crystal  symmetry  system  method  remark  maximum zone-center phonon frequency (no LO-TO splitting) [cm^-1]  experiment
AlZnPSe  R3m  +2.4% (0001) biaxial strain, out-of-plane dimension fixed  PBEsol  without LO-TO splitting  404  -
Ca6ZrSe8  Fm-3m  -2.4% biaxial strain in the (111) plane  PBEsol  without LO-TO splitting  270  -
Al$_2$PSb  R3m  +1.5% axial strain in the [0001] direction  MACE-MPA-0 (machine-learned potential)  without LO-TO splitting  409  -
GaK$_4$Br$_5$  I4  +3% (001) biaxial strain, out-of-plane dimension fixed  r2SCAN  without LO-TO splitting  125  -
Sr$_6$SiGeO$_2$  Imm2  at a pressure of 2 GPa  LDA  without LO-TO splitting  383  -
wurtzite gallium monoarsenide  P6$_3$mc  -  PET-OMAD-S (machine-learned potential)  without LO-TO splitting  254  GaAs (P63mc): highest zone-centre phonon = 267 cm⁻¹ (nanostructure, Raman scattering at room temperature)
ZrNI (zirconium nitride iodide)  P4/nmm  -  MACE-MPA-0+D3(BJ) (machine-learned potential)  without LO-TO splitting  660  -
Co$_3$ScB  Pm$\bar{3}$m  -  HISS  doubtful; without LO-TO splitting  625  -
Pd$_3$Ti$_2$Mg  P4/mmm  -  PBEsol  without LO-TO splitting  273  -
AlRuBa$_2$O$_6$  Fm$\bar{3}$m  -  HSE06  not the ground state; doubtful: the differences between the cells may be largely numerical noise or rounding; without LO-TO splitting  751  -
KGaO$_2$ (potassium metagallate)  P6$_3$/mmc  using the KScO$_2$ cell parameters  PBEsol  without LO-TO splitting  512  -
Al$_3$GaBAs$_5$  R3m  -1.5% biaxial strain parallel to (0001)  r2SCAN  without LO-TO splitting  633  -
CdZnSe$_2$  P4/mmm  -  HSEsol  without LO-TO splitting  182  -
Sn$_3$Pb$_2$BeTe$_6$  C2/m  -  PET-OMat-S (machine-learned potential)  without LO-TO splitting  551  -
Sn$_5$S$_2$Te$_3$  Cm  +2% (001) biaxial strain, out-of-plane dimension fixed  r2SCAN  without LO-TO splitting  226  -
CrC (chromium monocarbide)  Fm$\bar{3}$m  +0.8% biaxial strain parallel to (110)  SOGGA  without LO-TO splitting  504  -
Mg4RhCu  I422  +6.75% shear strain between [110] and [001]  PET-OMat-S (machine-learned potential)  without LO-TO splitting  296  -
AlRh$_2$Ta  P4/mmm  -  HSE06  without LO-TO splitting  346  -
Ge$_2$Sn$_4$Se$_5$Te  P3m1  -1.5% (11$\bar{2}$0) biaxial strain, out-of-plane dimension fixed  r2SCAN  without LO-TO splitting  183  -
InTi$_2$N  R$\bar{3}$m  using the Hf$_2$InN cell parameters  MACE-MPA-0 (machine-learned potential)  without LO-TO splitting  448  -
HgCd$_2$ZnS$_4$  P$\bar{4}$2m  -  r2SCAN  without LO-TO splitting  298  -
Bi$_2$O$_2$Se (bismuth oxyselenide)  I4/mmm  -0.5% axial strain in the [100] direction  r2SCAN  without LO-TO splitting  436  -
LaC$_2$ (lanthanum carbide)  I4/mmm  using the EuC$_2$ cell parameters  SevenNet-0 (machine-learned potential)  without LO-TO splitting  1677  -
Ga$_3$InTe$_2$S$_2$  P3m1  at a pressure of 6 GPa  rVV10  without LO-TO splitting  314  -
Ir$_5$Mo  Cmmm  at a pressure of 12 GPa  PBEsol  without LO-TO splitting  246  -
CoRhTa  P6$_3$/mmc  +1.5% biaxial strain parallel to (0001)  HSE06  without LO-TO splitting  261  -
Nb4W2Mo3  P-3m1  -  PBEsol  without LO-TO splitting  248  -
ε-triiron nitride  -  -  PET-OMat-S (machine-learned potential)  without LO-TO splitting  513  -
Pt$_2$Ge$_3$SeTe$_4$  Imm2  -  r2SCAN  without LO-TO splitting  176  -
AlInAu$_2$Pt$_2$Ti$_2$  P$\bar{4}$m2  -  PBEsol  without LO-TO splitting  288  -
Al$_4$BP$_5$  R3m  using the Al$_4$BAs$_5$ cell parameters  r2SCAN  without LO-TO splitting  653  -
Pb3GeS4  R-3m  -  PET-MAD-S 1.6 (machine-learned potential)  without LO-TO splitting  255  -